DFT results

We ran DFT-r2SCAN on the tantalum ruthenium manganese oxide TaRuMn2O8 [#44] and found that its highest spin moment of any atom is 3.690 Bohr magnetons.

We ran HISS on CuFeBr2I2 [#5] and found that its highest spin moment of any atom is 4.012 Bohr magnetons.

We ran DFT-HSE06 on the erbium palladium arsenide ErPdAs [#216] and found that its highest spin moment of any atom is 2.984 Bohr magnetons.

When the potassium lithium rhodium oxide K2Li2RhO4 [#12] is calculated with DFT-r2SCAN, the highest spin moment of any atom is 0.604 Bohr magnetons.

We ran DFT-HSE06 on DyCuOSe [P4/nmm] (-2.25% biaxial strain in the (100) plane) and found that its highest spin moment of any atom is 4.914 Bohr magnetons.

When RbCeS2 [R-3m] (+6.75% shear strain between [11-20] and [0001]) is calculated with DFT-HSE06, the highest spin moment of any atom is 0.983 Bohr magnetons.

We ran DFT-r2SCAN on GdMgAsO [#129] and found that its highest spin moment of any atom is 6.755 Bohr magnetons.

When Ba2LaRuO6 [R-3] (+3% uniaxial strain along [0001]) is calculated with DFT-PBEsol, the highest spin moment of any atom is 1.500 Bohr magnetons, the energy relative to the unstrained structure is 3.605 meV atom⁻¹ and the axial stress under uniaxial loading (tensile positive) is 2.293 GPa. As measured, unstrained Ba2LaRuO6 (P-1) has an ordered moment of 1.96 μB (powder, for Ru, neutron diffraction).

We ran DFT-HSE06 on the molybdenum tin telluride MoSnTe4 [#36] and found that its highest spin moment of any atom is 1.234 Bohr magnetons.

When the rubidium cobalt bismuth chloride RbCoBiCl6 [#149] (FM) is calculated with vdW-DF (remark: doubtful: it relaxed to a cell whose proportions differ from the given one's by over 8%), the highest spin moment of any atom is 2.497 Bohr magnetons.

We ran rVV10 on Mn2GeCl6 [C2/m] (spins 90° spiral) and found that its highest spin moment of any atom is 4.340 Bohr magnetons and its E − E(FM start) is -14.46 meV per Mn atom.

We ran WC on the strontium chromium tantalum oxide Sr2CrTaO6 [#127] (opposite spins on successive (100) layers) and found that its highest spin moment of any atom is 2.433 Bohr magnetons.

When the manganese tantalum sulfide Mn2TaS4 [#12] is calculated with DFT-HSE06, the highest spin moment of any atom is 4.046 Bohr magnetons.

We ran DFT-r2SCAN on the yttrium nickel oxide Y2NiO4 [#139] (lattice parameters set to La2NiO4 values) and found that its highest spin moment of any atom is 1.554 Bohr magnetons.

We ran DFT-PBEsol on Mg7MnO8 [P4/mmm] (-0.5% uniaxial strain along [110]) and found that its highest spin moment of any atom is 4.369 Bohr magnetons, its energy relative to the unstrained structure is 0.252 meV atom⁻¹ and its axial stress under uniaxial loading (tensile positive) is -1.462 GPa.

We ran r²SCAN+D3(BJ) on C6H14CuN4O12 [#2] and found that its highest spin moment of any atom is 0.728 Bohr magnetons.